Computed values

Task: estimate the PBE result for bismuth arsenate (space group Cmmm).
Answer: calculated VBM–CBM gap 0.00 eV

Task: estimate the PBE+D4 result for a free-standing 2D crystal of indium monoselenide.
Answer: calculated VBM–CBM gap 1.39 eV

Task: estimate the HSE06 result for AuSe2NbO7 (space group Cmcm).
Answer: calculated VBM–CBM gap 1.87 eV

Task: estimate the PBE0@PBE result for tetragonal BiOCl (space group P4/nmm).
Answer: calculated VBM–CBM gap 4.32 eV
In experiments on it, the band gap is 3.3 eV (layered tetragonal, powder, diffuse reflectance).

Q: What does HSE06 give for TiSn3S7Se (space group P3m1) (-2.4% uniaxial strain along [1-100])?
A: The calculated VBM–CBM gap is 0.52 eV.

Q: What does r2SCAN give for Ti3W3Sb2 (space group R32)?
A: The calculated VBM–CBM gap is 0.00 eV.

Task: estimate the r2SCAN result for ordered LiTa0.5Nb0.5O3 (space group Amm2) (+1.5% biaxial strain in the (100) plane).
Answer: calculated VBM–CBM gap 3.82 eV

Task: estimate the GW (G0W0 from PBE) result for ordered W0.5Mo0.5Se2 (space group P-6m2) (+1% biaxial strain in the (0001) plane).
Answer: calculated VBM–CBM gap 1.16 eV
In experiments on W0.5Mo0.5Se2 (monolayer, P63/mmc), the optical gap is 1.57 eV (monolayer, 300 K, photoluminescence).

Q: What does GW (G0W0 from PBE) give for cubic perovskite barium zirconate (-1.2% biaxial strain in the (110) plane)?
A: The calculated VBM–CBM gap is 4.55 eV.
When unstrained BaZrO3 (Pm-3m) is measured, the band gap is 5.1 eV (powder, UV-vis diffuse reflectance).

Task: estimate the HSE06@PBE result for Sn2PtS4Se2 (space group P-3m1).
Answer: calculated VBM–CBM gap 0.99 eV

Task: estimate the PBE result for Mg10GeBi (space group C2).
Answer: calculated VBM–CBM gap 0.00 eV

Q: What does HSE06@PBE give for Rb2Au2I5Cl (space group Cm) (-3% biaxial strain in the (100) plane, other dimensions held)?
A: The calculated VBM–CBM gap is 0.73 eV.